DFT results

r2SCAN0 gives the Pt-Al compound Pt2Al3 (space group No. 164) a lattice constant a of 4.204 Å and a lattice parameter c of 5.130 Å. Measurements on it find a = 4.207, c = 5.173 Å (Ni2Al3 type, powder XRD with LaB6 standard).

B3LYP predicts that zinc-blende BeS (space group F-43m) has a V/N of 14.7 A^3/atom.

r2SCAN+rVV10 gives rock-salt RbBr (space group Fm-3m) an isotropic shear modulus of 7.47 GPa, a Young's modulus (isotropic average) of 19.3 GPa, an aggregate Poisson's ratio of 0.296, a C11 of 40.4 GPa, a C12 of 3.5 GPa and a C13 of 3.5 GPa. Experimentally, it has a shear modulus of 6.46 GPa (rock salt, single crystal, 295 K, Hill average of single-crystal constants, ultrasonic pulse), a Young's modulus of 16.71 GPa (NaCl structure, polycrystal, 298 K, Voigt-Reuss-Hill average of single-crystal constants, from single-crystal elastic constants), a Poisson's ratio of 0.29 (polycrystal, 298 K), a C11 of 31.52 GPa (cubic, single crystal, 300 K) and a C12 of 5 GPa (295 K).

optB88-vdW predicts that indium nitride has a lattice constant a of 3.570 Å and a lattice parameter c of 5.780 Å. Experimentally, it has a = 3.53, c = 5.7 Å (wurtzite, powder X-ray diffraction).

HSEsol predicts that lead fluorobromide (space group No. 129) has a lattice constant a of 4.136 Å and a lattice parameter c of 7.569 Å. In experiments on it, a = 4.18, c = 7.59 Å.

HSE06+D3 gives perovskite KZnF3 (space group Pm-3m) a C33 of 144 GPa, a C44 of 36.8 GPa and a C66 of 36.8 GPa. When it is measured, the C44 is 38.1 GPa.

PBE gives Sr2SnSe5 (space group P21212) a lattice constant a of 12.239 Å, a cell parameter along the b axis of 16.797 Å and a lattice parameter c of 8.741 Å. In experiments on it, a = 12.057, b = 16.583, c = 8.639 Å (293 K, diffraction, on the paper's own axes).

B3LYP predicts that Heusler Ni2NbGa (space group Fm-3m) has a formation energy of -0.36 eV per atom.

LAK gives inverse spinel magnesium ferrite (space group No. 74) an incompressibility of 181 GPa. Experimentally, MgFe2O4 (inverse spinel, Fd-3m) has a bulk modulus of 182 GPa (powder).

r2SCAN+rVV10 gives bismuth copper oxyselenide (space group No. 129) a formation energy of -0.77 eV per atom.

r2SCANh predicts that FeSi-type osmium monosilicide (space group No. 198) (on the r2SCAN structure) has a theoretical energy band gap of 1.10 eV. Experimentally, OsSi (P213) has a band gap of 0.34 eV (cubic FeSi type, 300 K).

OFR2 gives lacunar spinel GaNb4S8 a lattice constant a of 9.971 Å. Measurements on GaNb4S8 (F-43m) find a = 9.987 Å (50 K, diffraction).

rev-vdW-DF2 predicts that demicheleite-(Br) (bismuth sulfobromide) has a V/N of 27.4 A^3/atom. In the lab, it shows a volume of 26.00 Å³/atom (diffraction).

PBE0 gives tetragonal sodium thiophosphate (space group No. 114) a lattice constant a of 6.967 Å and a lattice parameter c of 7.114 Å. In experiments on it, a = 6.952, c = 7.076 Å (tetragonal).

HSEsol gives Mg7Si4O14(OH)2 (space group No. 5) (remark: in the model cell's axes, which needn't be the real crystal's) a C11 of 272 GPa, a C12 of 70.7 GPa, a C13 of 93.7 GPa, a C33 of 296 GPa, a C44 of 94.2 GPa and a C66 of 88.7 GPa.

PBE0 gives zinc blende aluminum nitride a V/N of 10.4 A^3/atom. When AlN (P63mc) is measured, the volume is 10.43 Å³/atom (diffraction).

G0W0@HSE06 gives LiSrBO3 (space group No. 14) (on the r2SCAN structure) a theoretical Eg^dir of 8.26 eV.

rVV10 predicts that orthorhombic yttrium fluoride has a theoretical Eg^dir of 7.66 eV.

HSE06 predicts that thulium nickel borocarbide (space group No. 139) has a formation energy of -0.50 eV per atom.

BLYP gives iron pyrite (FeS2) a formation energy of -0.38 eV per atom. Measurements on it find a formation enthalpy of -178 kJ/mol (pyrite, 298 K).

r2SCAN+D4 predicts that full-Heusler Ni2TiSn has a lattice constant a of 6.050 Å. When it is measured, a = 6.09 Å.

PET-OMat, harmonic, on a structure that the potential relaxed and DFT didn't gives rock salt tin(II) telluride (space group No. 225) (remark: negative for an imaginary frequency, so the structure is unstable in this method; without LO-TO splitting) an ω_max(Γ) of -28 1/cm. Experimentally, SnTe (Fm-3m) has a zone-centre TO phonon of 3.2 meV (rock salt, 4 K).

HSE06 gives gamma-InSe (space group R3m) a lattice constant a of 4.043 Å and a lattice parameter c of 27.361 Å. Experiment gives it a = 4.005, c = 24.96 Å (rhombohedral, X-ray diffraction).

r2SCAN+D4 gives the rubidium silver vanadium sulfide Rb2AgVS4 (space group No. 70) a formation energy of -1.12 eV per atom.